Calculated properties

r2SCAN+D3(BJ) predicts that ScVO4 [P2/c] (P = 12 GPa) has a mean electronic dielectric constant ε_∞ of 6.181 and a static refractive index n(0) averaged over directions of 2.486. r²SCAN gives AlBN2 [Pmc2_1] (ε_biax = -1% in the (001) plane) a first-shell B bond distance (max.) of 1.668 Å and a strain component in the direction normal to (001) of 0.515 %. r²SCAN predicts that BaMnGe [P4/nmm] has an a of 4.373 Å, an average nearest-neighbor distance ⟨d_NN⟩ of 2.881 Å, a shortest center-to-vertex distance in the Ba coordination polyhedron of 3.436 Å and a first-shell Ba bond distance (max.) of 3.640 Å. As measured, it has a = 4.521, c = 7.906 Å (diffraction). MACE-MPA-0 (machine-learned potential) gives La4Ni3PtSi4 [C2] a compression modulus of 81 GPa. r²SCAN predicts that Pd2AgZn6 [P-62m] has a formation energy of -0.2 eV/atom. HSE gives NbVMo2 [F-43m] a min. optical phonon freq. at Γ (imag. as negative) of 219.6 cm^-1. SevenNet-0 (machine-learned potential) predicts that CrB-type CaSi [Cmcm] (uniaxial strain ε = -3% along [100]) (remark: without LO-TO splitting) has a top zone-centre optical mode of 290 cm^-1. In experiments on CaSi (Cmcm), the highest zone-centre phonon is 355.9 cm⁻¹ (film, micro-Raman at room temperature). r²SCAN predicts that Zr3NbV4Ge4 [I4mm] has a cell volume per atom of 16 A^3/atom. rVV10 gives NiGa2S4 [C2/m] (uniaxial strain ε = -1.5% along [010]) a total magnetic moment per atom of 0.0 μB per atom. optB86b-vdW gives tetragonal SiS2 [I-42d] (sheared by +3.38% between the [110] and [001] axes) a strain energy per atom of 3.033 meV/atom and a shear stress σ_s of 1.329 GPa. HSE gives Ra2CdSeO6 [Fm-3m] (remark: doubtful) a hole conductivity effective mass (directional harmonic mean) of 2.182 m_0. DFT-LDA gives Rb2TeCl2Br4 [I4/m] a formation energy of -1.4 eV/atom.